How well do first-principles methods describe NaInP2O7 (P21/c)?

Volume: calculated: r²SCAN 12.72 Å³/atom | lab: 12.70 Å³/atom (293 K, diffraction)